DFT results

Compound & Symmetry & System & Theory & Remark & Formation energy [eV/atom] & measured \\
\hline
anatase-type tin dioxide & I4_1/amd, #141 & - & DFT (PBEsol) & - & -1.70 & SnO2 (rutile, P42/mnm): formation enthalpy = -138.8 kcal/mol \\
trigonal ordered Cd0.125Mg0.875S0.75Se0.25 & P3m1, #156 & - & HSE06 hybrid DFT & - & -1.41 & - \\
orthorhombic Au2YMg & Amm2, #38 & - & SCAN & doubtful: it includes the strain energy of another functional's geometry & -0.91 & - \\
rhombohedral Al7Sb5As2 & R3m, #160 & - & MACE-MPA-0 (machine-learned potential) & - & -0.23 & - \\
Bi2RuAlO6 & R-3 & - & WC & doubtful: it includes the strain energy of another functional's geometry & -1.59 & - \\
cubic NiPtFe6 & Fm-3m, #225 & - & BEEF-vdW & doubtful: it includes the strain energy of another functional's geometry & 0.02 & - \\
cubic scandium antimonide & P2_13, #198 & - & TM & - & -0.89 & ScSb (Fm-3m): formation enthalpy = -224 kJ/mol (298 K, direct synthesis calorimetry) \\
monoclinic Pb5Mg2S5Se2 & Cm, #8 & - & WC & doubtful: it includes the strain energy of another functional's geometry & -0.76 & - \\
Ge4Sn2SeTe5 & P3m1 & - & r2SCAN meta-GGA & doubtful: it includes the strain energy of another functional's geometry & -0.11 & - \\
triclinic AlSeCl7 & P1, #1 & - & r²SCAN+D3(BJ) & - & -1.09 & - \\
tetragonal ZnNi6Mn & P4/mmm, #123 & - & DFT-LDA & - & -0.09 & - \\
trigonal ordered NbS0.5Se0.5Te & P3m1, #156 & P3m1 ordered phase, 20% dissimilar pairs & r2SCAN meta-GGA & doubtful: it includes the strain energy of another functional's geometry & -0.80 & - \\
Sc2H2FBr3 & P3m1 & - & DFT-LDA & - & -2.18 & - \\
Hf3Ti3CoSeS & P-6 & - & DFT-LDA & - & -0.87 & - \\
hexagonal ScZrP4 & P6/mmm, #191 & - & PET-OMAD-S (machine-learned potential) & - & -0.50 & - \\
monoclinic Hg6S2Se3Te & Pm, #6 & - & DFT-LDA & doubtful: it includes the strain energy of another functional's geometry & -0.20 & - \\
hexagonal TaMo2TiO8 & P-6m2, #187 & - & HSE06 hybrid DFT & doubtful: it includes the strain energy of another functional's geometry & -2.15 & - \\
rhombohedral In2ZnAg & R-3m, #166 & - & r2SCAN meta-GGA & - & 0.05 & - \\
tetragonal InCoRhTi & I-4m2, #119 & - & r2SCAN meta-GGA & doubtful: it includes the strain energy of another functional's geometry & -0.53 & - \\
tetragonal Ti2LaB2 & I4/mmm, #139 & - & revTPSS & doubtful: it includes the strain energy of another functional's geometry & -0.13 & - \\
monoclinic Al2LuMg3N3O3 & C2/m, #12 & - & SevenNet-0 (machine-learned potential) & - & -1.92 & - \\
monoclinic V3Si4Ge2 & C2, #5 & - & rSCAN & doubtful: it includes the strain energy of another functional's geometry & -0.32 & - \\
monoclinic Ni3CoGeSi3 & Pm, #6 & - & PET-OMat-S (machine-learned potential) & - & -0.44 & - \\
monoclinic CuIr2Zr2 & C2/c, #15 & - & PET-OMat-S (machine-learned potential) & - & -0.62 & - \\